Simulation summary

- orthorhombic In₂GaSb₃ (space group Imm2, No. 44): LAK (remark: doubtful: it includes the strain energy of another functional's geometry) ΔHf -0.29 eV/atom
- α-lithium aluminate (space group R3̄m, No. 166): PBE ΔHf -2.71 eV/atom; vs lab value: LiAlO2 (P41212): formation enthalpy = -1190 kJ/mol (298 K, Kubaschewski's thermochemical tables)
- monoclinic Cr₂VTe₄ (space group C2/m, No. 12), (001)-oriented surface, d_slab = 18.4 Å: PET-OMat-S (machine-learned potential) surface formation energy 0.79 J/m²
- trigonal WCoAl (space group P3₁12, No. 151), (0001)-oriented surface, d_slab = 8.5 Å: PBEsol average DOS within approximately ±0.2 eV of the Fermi level 0.706 states/eV per atom
- 4H-silicon carbide, (101̄0)-oriented surface, 5.3-Å-thick slab passivated with hydrogen: BLYP (remark: doubtful: it includes the strain energy of another functional's geometry) surface energy referenced to the bulk and molecular H₂ -0.222 J/m²
- trigonal ordered SnS₁.₅Se₀.₅ (space group P3m1, No. 156): PBE0 theoretical maximum gap around the Fermi energy 1.930 eV, theoretical gap between the highest occupied and lowest unoccupied levels 1.930 eV
- CdZnTi2O6 (space group R3), Ga substituting for Zn, 1 in 4: PBEsol substitution energy 0.43 eV
- CoSi2 (space group I4/mmm), under +1% of biaxial strain in the (001) plane: PBE average DOS within approximately ±0.4 eV of the Fermi level 0.357 states/eV per atom
- triclinic Hf₄TiSnS₁₂ (space group P1̄, No. 2): MACE-MPA-0+D3(BJ) (machine-learned potential) average volume per atom 21.3 Å^3/atom
- trigonal NbWS₂Se₂ (space group P3m1, No. 156), substitutional N impurity at the S site (N_S) (next to 3 Nb), substitution level 1/8: vdW-DF-C09 average DOS within approximately ±0.4 eV of the Fermi level 0.359 states/eV per atom
- rock-salt scandium monosulfide (space group Fm3̄m, No. 225), substitutional P impurity at the S site (P_S), substitution level 1/16: MACE-MPA-0 (machine-learned potential) substitution energy 0.36 eV
- MoO2 (space group Fd-3m), (001) surface, 4.1 Å film: r2SCAN+rVV10 average DOS within approximately ±0.2 eV of the Fermi level 0.293 states/eV per atom
- aluminum arsenide, (110)-oriented surface, d_slab = 4.1 Å: PBE+D3(BJ) VBM depth below vacuum 5.57 eV; vs lab value: AlAs (F-43m): ionisation energy = 6 eV
- AlBNP (space group P3m1), neutral N vacancy, under -1% of biaxial strain in the (0001) plane (on the ordered crystal's own axes), 36-atom cell, from the pure elements: PBE+D3 (remark: doubtful: it includes the strain energy of another functional's geometry) E_form 4.76 eV
- cubic dicalcium silicide (space group Fm3̄m, No. 225), (111)-oriented surface, d_slab = 12.4 Å: PBEsol VBM depth below vacuum 2.87 eV
- rhombohedral Ga₂NP (space group R3m, No. 160), neutral Ga vacancy (V_Ga) (next to 3 N and 1 P), 28-site supercell, all Δμ = 0 relative to the elemental phases: optB88-vdW (remark: doubtful: it includes the strain energy of another functional's geometry) E_form 3.00 eV